According to GGA-PBE, Sc4YAl2N7 (space group R3m) (at 8 GPa) (remark: doubtful: the gap is so narrow that the bands may be crossed or inverted) has a calculated smallest direct gap of 0.954 eV. In the lab, unstrained Cs2O (R-3m) shows a smallest direct gap of 2.2 eV (powder, 4.2 K, optical absorption). According to GGA-PBEsol, anti-CdCl2-type cesium oxide (+2.4% equibiaxial strain in (0001)) has a calculated smallest direct gap of 1.478 eV. According to HSE06@PBE, trigonal MgCdZn4O6 (space group P3m1) (+1.5% [1-100] uniaxial strain) has a calculated smallest direct gap of 1.784 eV. At the mBJ level, monoclinic SiGeO4 (space group P21/c) (+1.5% equibiaxial strain in (001)) shows a calculated smallest direct gap of 4.669 eV.